Simulation summary

We ran vdW-DF on the neutral point defect Cd_{Na} in Na6CdCl8 (Fm-3m) (cell size N_atoms = 30) (remark: doubtful: a missing or small moment may come from starting with too little spin, or none) and found that its net μ_spin per cell is 0.000 Bohr magnetons and its largest on-site spin moment is 0.000 Bohr magnetons.
We ran r2SCAN+SOC on the (001) surface of ThRu2B2 (Fddd) (t_film = 5.0 Å) and found that its density of states within about 0.2 eV of the Fermi energy is 0.285 states/eV per atom.
When a neutral O vacancy (site 2 of 3) in B-Ta2O5 (C2/c) (28-atom cell, Ta-rich) is calculated with PBEsol, the formation enthalpy is 2.34 eV.
We ran HSE06@PBE on a sheet of SnPtS2Se2 (C2/m) (2 monolayers) and found that its theoretical minimum vertical band gap is 1.480 eV.
We ran PBEsol on a (0001) film of Ag2Cu (~13 Å slab cut parallel to {111} of the cubic parent structure, with Mg occupying the outermost Ag sites) (remark: doubtful: the k-mesh, or the interpolation on it, may be too coarse) and found that its work function Φ is 4.06 eV.
We ran rVV10 on the neutral point defect W_{i} in WMo3Se4Te4 (P3m1) (36-atom supercell, referenced to the pure elements) and found that its formation enthalpy is 3.47 eV.
When the (100) surface of TiNbO4 (Cmmm) (t_film = 6.6 Å) is calculated with PBEsol, the surface energy σ is 0.64 J m⁻².
When Ge2SeS3 (Cm) is calculated with PBE+D3(BJ), the mh* (harmonic average over directions) is 1.547 m_e and the mixing energy relative to GeSe2 and GeS2 in the Ibam structure is 3.090 meV per atom.
We ran r2SCAN on the neutral point defect Ge_{Sn} in Ge7Sn (Pmn2_1) (cell size N_atoms = 32) and found that its theoretical E_LUMO − E_HOMO is 0.000 eV.
We ran PBEsol on the point defect Ge_{In} in ε-diindium trisulfide (1/12 substitution) (remark: doubtful: the moment doesn't fit the electron count, so bands are partly filled on this k-mesh) and found that its theoretical E_LUMO − E_HOMO is 0.000 eV.
We ran PBE on the (010) surface of W2Ag (Fmmm) (t_film = 4.4 Å) and found that its work function Φ is 4.44 eV.
When the point defect Ag_{Co} in H2CoO2 (C2/m) (1/6 substitution) is calculated with r2SCAN (remark: doubtful: it includes the strain energy of another functional's geometry), the substitutional energy is 2.29 eV.
We ran r2SCAN+D3(BJ) on the point defect Sn_{Sb} (4-fold site) in In3GaAs2Sb2 (Pm) (25% Sn-doped) and found that its density of states within about 0.4 eV of the Fermi energy is 0.355 states/eV per atom.
When the (10-11) surface of alpha-Zr (P63/mmc) (9.9 Å film) is calculated with r2SCAN, the density of states within about 0.2 eV of the Fermi energy is 1.412 states/eV per atom.
We ran r2SCAN+rVV10 on the point defect Sn_{Tl} in Li3TlTe3 (Pm-3m) (1/8 substitution) (remark: doubtful) and found that its substitutional energy is -0.78 eV.
When undoped LiGaSe2 (Pna21) is measured, the band gap is 3.3 eV (powder, diffuse reflectance). When a neutral Se vacancy (next to 1 Ga and 3 Li) in LiGaSe2 (R3m) (28-atom cell) is calculated with PBE, the theoretical maximum bandgap in the neighbourhood of the Fermi energy is 0.710 eV and the theoretical E_LUMO − E_HOMO is 0.710 eV.
We ran PBEsol+D3(BJ) on the (11-20) surface of PbSiGe2 (R3m) (t_film = 6.3 Å) (remark: doubtful: it includes the strain energy of another functional's geometry) and found that its surface energy σ is 0.86 J m⁻².
We ran PBEsol on the (100) surface of LaFeSi (P4/nmm) (t_film = 6.1 Å) (remark: doubtful) and found that its surface energy σ is 1.51 J m⁻².
We ran PBE on In3AlGaN2As3 (Cm) and found that its average nearest-neighbor distance around Al (CN = 2) is 1.907 Å and its average nearest-neighbor distance around Ga (CN = 2) is 2.199 Å.
When the (010) surface of orthorhombic nickel monogermanide (t_film = 7.0 Å) is calculated with PBEsol, the density of states within about 0.4 eV of the Fermi energy is 0.550 states/eV per atom.
When Sc3BiO4Se2 (Amm2) is calculated with LDA, the mh* (harmonic average over directions) is 0.614 m_e.
We ran PBEsol on the (100) surface of Ga3NAs2 (Imm2) (t_film = 5.6 Å) and found that its VBM depth below vacuum is 5.18 eV.
When Cd5S3SeTe (R3m) is calculated with PET-OMat-S (machine-learned potential), the K0 is 46 GPa.
When the neutral point defect O_{i} in ScGaN2 (R-3m) (28-atom supercell, referenced to the pure elements) is calculated with PBE, the formation enthalpy is 0.77 eV.